Calculations on ordered Ga0.5Al0.5N [Pm] with DFT (PBE) yield a formation energy per atom of -0.9 eV atom⁻¹. Calculations on GaB2As3 [P3m1] (cell parameters taken from AlB2As3) with DFT (LDA) yield a computed bandgap energy of 0.0 eV. Calculations on Sn3SSeTe [P3m1] (on the lattice of Pb3SSeTe) with DFT (PBE) yield a computed direct gap E_g,dir of 0.244 eV. Calculations on Co4OF6 [Ccce] with PBE+U yield a formation energy per atom of -2.1 eV atom⁻¹. With SevenNet-0 (machine-learned potential), we obtain for Li2NbBiO6 [R3] (uniaxially strained by -2.4% along [1-100]) a total energy per atom referenced to zero strain of 1.932 meV/atom and a uniaxial stress (tension positive) of -2.024 GPa. With DFT (PBE), we obtain for ScNbO4 (scandium orthoniobate) [P-4m2] (under 2 GPa) a unit cell dimension a of 3.505 Å, a cell length c of 5.227 Å, a density of 5.219 g cm⁻³, a mean nearest-neighbor separation of 2.011 Å, a shortest bond length from O to its first coordination sphere of 1.973 Å and a maximum distance from O to its first-shell neighbors of 2.049 Å. In experiments on unstrained SiC (3-layer polytype, F-43m), the highest zone-centre phonon is 795 cm⁻¹ (Raman). With Tersoff (force field), we obtain for 4H-carborundum (-2.4% [0001] uniaxial strain, lateral dimensions fixed) (remark: without LO-TO splitting) a highest Γ-point phonon frequency of 1023 1/cm. Calculations on CsLiO [P63/mmc] with optB88-vdW yield a conduction-band effective mass of 0.49 m_0. Calculations on an atomically thin sheet of ZrTe2 (zirconium(IV) telluride) (both in-plane lattice constants changed by +0.75%) with rSCAN yield a DOS within ~0.2 eV of E_F of 0.269 states/eV per atom. Calculations on Sc3InAl2N6 [P3m1] (under 4 GPa) with HSEsol yield a computed bandgap energy of 1.5 eV. Calculations on SrFe2HfO6 [R32] with DFT (PBEsol) yield a DOS within ~0.2 eV of E_F of 0.414 states/eV per atom, a spin polarization P close to the Fermi level of -77.33 % and a largest atomic spin magnetic moment of 2.606 μB. Calculations on CaHf2O5 [Cmcm] with SevenNet-l3i5 (machine-learned potential) yield a lowest zone-center optical phonon frequency (negative if imaginary) of 65.20 1/cm. With r2SCAN+rVV10, we obtain for Ru4GeSi3 [R3] an average volume per atom of 13 Å3/atom. Calculations on CuVSeTe [Pmm2] with rev-vdW-DF2 yield a formation energy per atom of -0.2 eV atom⁻¹. Calculations on Nb2S5 [I4/mmm] with DFT (PBE) yield a unit cell dimension a of 6.492 Å, a cell length c of 11.47 Å, a density of 2.379 g cm⁻³ and a mean nearest-neighbor separation of 2.333 Å. With DFT (PBEsol), we obtain for Hf2ZrGeO8 [Amm2] (remark: doubtful) a m_h* (harmonic average over directions) of 1.663 m_0. With PBE+U, we obtain for CsRb2Ni3F9 [R-3m] an average volume per atom of 16 Å3/atom. Calculations on TaNSe [P21/c] (uniaxially strained by -1.6% along [010]) with DFT (r2SCAN) yield a unit cell dimension a of 5.642 Å, a unit-cell parameter b of 5.640 Å, a cell length c of 5.565 Å, a density of 10.39 g cm⁻³, a mean nearest-neighbor separation of 2.260 Å and a shortest bond length from Se to its first coordination sphere of 2.609 Å. With DFT (PBEsol), we obtain for Al4AsSb3 [Amm2] an average volume per atom of 28 Å3/atom. With DFT (PBEsol), we obtain for La3Sc2N5 [C2/m] an average volume per atom of 15 Å3/atom. With PBE+D3, we obtain for In3Ga4AlP8 [Pm] (remark: doubtful: it includes the strain energy of another functional's geometry) a formation energy per atom of -0.4 eV atom⁻¹. Calculations on VTaO4 [Cmmm] with MACE-MPA-0 (machine-learned potential) yield an average volume per atom of 12 Å3/atom. Calculations on K2Te [Fm-3m] (+3.6% shear strain between [001] and [110]) with DFT (PBE) yield a static k value of 6. Calculations on ZrSi5N8 [Pm] with DFT (PBE) yield a computed direct gap E_g,dir of 2.727 eV.